DFT results

Formula & Symmetry & expt. & Functional & Calculated band-gap energy [eV] \\
\hline
TlTaF8 & C2/m & - & hybrid DFT (HSE06) & 4.31 \\
MgHgIn4Se8 & Pm & - & hybrid DFT (HSE06) & 0.80 \\
Sc3O4F & C2/m & - & hybrid DFT (HSE06) & 6.18 \\
Ga2Al4O9 & P-3c1 & - & DD-r2SCANH with spin-orbit coupling & 8.38 \\
Ac3Cu4Si4 & P-4m2 & - & DFT (r2SCAN) & 0.00 \\
Ag2Te3O8 & P21/c & - & hybrid DFT (HSE06) & 3.19 \\
BaPtSb & P213 & BaPtSb (P-6m2): band gap = 0 eV (a metal, no gap) & DFT (r2SCAN) & 0.00 \\
Ag2In2SF6 & Fd-3m & - & hybrid DFT (HSE06) & 0.97 \\
MgBeSe2 & I-42d & - & hybrid DFT (HSE06) & 3.62 \\
KSc(CO3)2 & R-3c & - & hybrid DFT (HSE06) & 5.81 \\
KGdHfO4 & P-421m & - & hybrid DFT (HSE06) & 5.27 \\
Ba39TcBi16O16 & Fmm2 & - & r2SCAN+rVV10 & 0.33 \\
Nb2N & P-3m1 & Nb2N (hexagonal, P63/mmc): band gap = 0 eV (a metal, no gap) & DFT (r2SCAN) & 0.00 \\
Mg2CdSeS2 & Cmc21 & - & DD-RSH-CAM with spin-orbit coupling & 4.25 \\
Y2ZrO5 & Pnma & - & hybrid DFT (HSE06) & 5.19 \\
V18Si18As17Te & Cmm2 & - & DFT (r2SCAN) & 0.00 \\
CuBe2InSe4 & I-4 & - & hybrid DFT (HSE06) & 2.11 \\
MgCd2ZnGe4N8 & P-4 & - & HSE06+D3 & 2.91 \\
full-Heusler Ru2TiGe & - & - & hybrid DFT (HSE06) & 0.67 \\
ScRu2Si2 & I4/mmm & - & DFT (r2SCAN) & 0.00 \\
PtAlSn & F-43m & - & DFT (PBEsol) & 0.00 \\
Cs3Co2NbN4 & P-1 & - & hybrid DFT (HSE06) & 1.87 \\
Na4Si3B3O12Br & P-43n & - & hybrid DFT (HSE06) & 6.96 \\
Sr3Lu2Si3O12 & Ia-3d & - & DFT (r2SCAN) & 3.92 \\